Mg4Ni5Sb4 (R3m, No. 160) | GGA-PBEsol | volume: 16.9 Å³ per atom
Ti2Re (P-3m1, No. 164) | r²SCAN+rVV10 | volume: 15.5 Å³ per atom
Gd3InO6 (R-3, No. 148) | r²SCAN | volume: 15.1 Å³ per atom
RaSr7Al12O24Se2 (R3m, No. 160) | r²SCAN | volume: 17.8 Å³ per atom
Pd3Tl2SeS (R3m, No. 160) | r²SCAN | volume: 20.7 Å³ per atom
Mg2NbN3 (P2_1/c, No. 14) | r²SCAN | volume: 10.5 Å³ per atom
PrBeN (Cmcm, No. 63) | r²SCAN+rVV10 | volume: 15.6 Å³ per atom
Th3MgBi5 (P63/mcm) | r²SCAN+rVV10 | volume: 29.3 Å³ per atom
silver aluminum ditelluride (I-42d, No. 122), spin-restricted | r²SCAN+rVV10 | volume: 30.2 Å³ per atom; vs measured: AgAlTe2 (I-42d): volume = 29.31 Å³/atom (diffraction)
Ag7Sn3 (P21/m) | r²SCAN+rVV10 | volume: 19.0 Å³ per atom
Tl3BSe3 (P2_1/m, No. 11), spin-restricted | r²SCAN+rVV10 | volume: 27.2 Å³ per atom; vs measured: Tl3BSe3 (P21/m): volume = 27.18 Å³/atom (diffraction)
Cu8In7CrSe8S8 (C2, No. 5) | HSEsol | volume: 21.9 Å³ per atom
Sr2PdSn6 (Cmce) | r²SCAN | volume: 28.6 Å³ per atom
PtCuSn2 (P-3m1) | r²SCAN | volume: 19.5 Å³ per atom
Ti15TcS32 (Cm, No. 8) | r²SCAN | volume: 19.7 Å³ per atom
Ti4V7MoO28 (P1) | HSEsol | volume: 15.6 Å³ per atom